crystal, space group, case, method, remark, V/N [Å^3/atom], experimental value
LaH3, "P6_3/mmc, no. 194", -, SevenNet-0 (machine-learned potential), -, 12.0, -
Y2Pd6In, P-3m1, -, r²SCAN, -, 18.8, -
VMo2PtTe8, "P2/m, no. 10", -, optB88-vdW, -, 27.4, -
EuAg2Ga2, "I4/mmm, no. 139", -, r²SCAN, -, 20.9, -
SnO2, "Ama2, no. 40", -, r²SCAN, -, 22.7, SnO2 (P42/mnm): volume = 11.92 Å³/atom (diffraction)
AuSn, "P2_1/m, no. 11", -, r²SCAN, -, 22.3, AuSn (P63/mmc): volume = 22.35 Å³/atom (diffraction)
Na2TcF6, P-3m1, -, PET-MAD-S 1.6 (machine-learned potential), -, 12.2, -
FrCrF6, "R-3m, no. 166", spins alternating (0001) planes, r²SCAN, -, 18.1, -
ordered Zn0.5Mg0.5Se, "Cm, no. 8", Cm order, PET-OMAD-S (machine-learned potential), -, 24.2, -
ordered In0.6Ga0.4Sb, "P4/mmm, no. 123", -, GGA-PBEsol, -, 24.7, -
PdNi6Ag2In3, "P3m1, no. 156", -, GGA-PBEsol, -, 14.1, -
WSeTe, "P-1, no. 2", P-1 order, r2SCAN+D3(BJ), -, 23.9, -
CdNbO3, "R-3, no. 148", -, MACE-MPA-0 (machine-learned potential), -, 15.8, -
YMnTiSn2, I-4m2, -, GGA-PBEsol, doubtful, 21.0, -
ordered Hf0.5Zr0.5NiSi2, "P4mm, no. 99", -, MACE-MPA-0 (machine-learned potential), -, 15.1, -
CO2, "Cmce, no. 64", -, rVV10, -, 14.0, "CO2 (Pa-3): volume = 14.82 Å³/atom (150 K, diffraction)"
ordered SrSe0.8Te0.2, "I4/m, no. 87", -, rVV10, -, 32.5, -
Cu4IrNiAl6, "P4mm, no. 99", -, GGA-PBEsol, -, 12.8, -
MgMn2C, "R3m, no. 160", -, r2SCAN+rVV10, -, 12.4, -
Y6AsBi3Sb2, "C2, no. 5", -1.5% uniaxial strain along [100], PET-OMAD-S (machine-learned potential), -, 28.4, -
Sc2AsBi, P4/mmm, -, MS2, -, 23.6, -
RbVN2, "Fd-3m, no. 227", -, GGA-PBEsol, -, 17.4, -
FeCo9Pd2, "P3m1, no. 156", -, r²SCAN, -, 11.6, -
NiPtCuAl3, "Pmm2, no. 25", -, AM05, -, 15.9, -